| Compound | Space group | Case | Functional | Remark | ω$_{max}$(Γ) [cm^-1] | expt. |
|---|---|---|---|---|---|---|
| lithium hexafluorostannate | P$\bar{3}$1m, no. 162 | [11$\bar{2}$0] axis strained uniaxially by -0.5% | GGA-PBE | without LO-TO splitting | 532 | - |
| ordered Mg$_{0.5}$Zn$_{0.5}$Se | P3m1, no. 156 | - | LDA | without LO-TO splitting | 305 | - |
| 2H-SiC | P63mc | +0.75% biaxial strain in the (0001) plane | GGA-PBE | without LO-TO splitting | 809 | unstrained SiC (3-layer polytype, F-43m): highest zone-centre phonon = 795 cm⁻¹ (Raman) |
| lithium metaaluminate | P6$_3$/mmc, no. 194 | - | SevenNet-l3i5 (machine-learned potential) | without LO-TO splitting | 962 | - |
| RuNi$_2$Cu$_2$ intermetallic | I4/mmm, no. 139 | - | PET-OMat-S (machine-learned potential) | without LO-TO splitting | 269 | - |
| Ti4Ni7Ge6 | Im-3m | - | PET-OMat-S (machine-learned potential) | without LO-TO splitting | 279 | - |
| GaBP$_2$ | P3m1, no. 156 | - | PET-OMat-S (machine-learned potential) | without LO-TO splitting | 687 | - |
| ruthenium iridium oxide (RuIrO$_4$) | Cmmm, no. 65 | - | MACE-MPA-0 (machine-learned potential) | without LO-TO splitting | 633 | - |
| copper indium selenide | P$\bar{4}$m2, no. 115 | under 1 GPa pressure | PET-MAD-S 1.6 (machine-learned potential) | without LO-TO splitting | 209 | CuInSe2 (I-42d) at ambient pressure: highest zone-centre phonon = 212 cm⁻¹ (unpolarised far-infrared reflectivity) |
| HfSSe | P2/m, no. 10 | +3% biaxial (100) strain at constant perpendicular cell length | rev-vdW-DF2 | without LO-TO splitting | 296 | - |
| Fe2Co4TlGa | R-3m | - | PET-OMat-S (machine-learned potential) | without LO-TO splitting | 259 | - |
| TiPt$_4$Al intermetallic | F$\bar{4}$3m, no. 216 | - | MACE-MPA-0 (machine-learned potential) | without LO-TO splitting | 278 | - |
| Cr3Si-type Nb$_3$Sb | - | under biaxial strain of -2.4% in the (001) plane | LDA | without LO-TO splitting | 271 | unstrained Nb3Sb (Pm-3n): highest zone-centre phonon = 257 cm⁻¹ (single crystal, 283 K, Raman scattering) |
| TiCd$_2$ intermetallic | P6$_3$/mmc, no. 194 | - | SevenNet-0 (machine-learned potential) | without LO-TO splitting | 321 | - |
| trilithium arsenide | Fm$\bar{3}$m, no. 225 | - | GGA-PBEsol | without LO-TO splitting | 384 | - |
| ordered Sc$_{0.75}$In$_{0.25}$N | Pm$\bar{3}$m, no. 221 | in the Sc$_3$TiN$_4$ lattice | RPBE | without LO-TO splitting | 575 | - |
| YScSi$_2$O$_7$ | C2, no. 5 | +2% strain along [100], no Poisson relaxation | GGA-PBEsol | without LO-TO splitting | 1017 | - |
| rocksalt strontium sulphide | - | - | GGA-PBE | without LO-TO splitting | 173 | zone-centre TO phonon = 194 cm⁻¹ (NaCl type) |
| SnSi7 | R3 | - | GGA-PBEsol | without LO-TO splitting | 476 | - |
| TiSi2O6 | C2 | +1.5% biaxial strain in the (001) plane | rigid-ion Morse (force field) | without LO-TO splitting | 1033 | - |
| ordered Ga$_{0.25}$Sc$_{0.75}$N | Pmm2, no. 25 | under 8 GPa pressure | GGA-PBE | without LO-TO splitting | 681 | - |
| ordered Sn$_{0.4}$Si$_{0.6}$ | R$\bar{3}$m, no. 166 | - | GFN1-xTB (tight binding) | without LO-TO splitting | 380 | - |
| Y$_4$P$_2$O$_3$ | P$\bar{6}$m2, no. 187 | - | SevenNet-0+D3(BJ) (machine-learned potential) | without LO-TO splitting | 548 | - |
| tetranickel nitride | P$\bar{4}$3m, no. 215 | - | PET-OMat-S (machine-learned potential) | without LO-TO splitting | 679 | - |
| mercury oxide | F$\bar{4}$3m, no. 216 | - | optB88-vdW+U | without LO-TO splitting | 195 | - |
| ordered W$_{0.5}$Mo$_{0.5}$O$_3$ | P4/mmm, no. 123 | - | PET-OMat-S (machine-learned potential) | without LO-TO splitting | 948 | - |
| lanthanum metaborate | C2, no. 5 | - | GGA-PBE | without LO-TO splitting | 1412 | - |
| 1T-titanium(IV) selenide | - | +2% biaxial (0001) strain at constant perpendicular cell length | r2SCAN+D3(BJ) | without LO-TO splitting | 292 | - |
| BiSb$_3$Se$_3$Te$_3$ | R3m, no. 160 | - | PET-OMAD-S+D3(BJ) (machine-learned potential) | without LO-TO splitting | 196 | - |
| ordered Si$_{0.5}$Ge$_{0.5}$ | R$\bar{3}$m, no. 166 | [11$\bar{2}$0] axis strained uniaxially by -2% | Tersoff (force field) | without LO-TO splitting | 505 | Si0.5Ge0.5 (diamond-type random alloy, Fd-3m): highest zone-centre phonon = 490 cm⁻¹ (film, 300 K, Raman scattering) |
| Mn$_3$HgSTe$_3$ | P3m1, no. 156 | - | PET-OMat-S (machine-learned potential) | without LO-TO splitting | 288 | - |
| RbPbI$_2$Br | P4/mmm, no. 123 | under 1 GPa pressure | PET-OMAD-S (machine-learned potential) | without LO-TO splitting | 122 | - |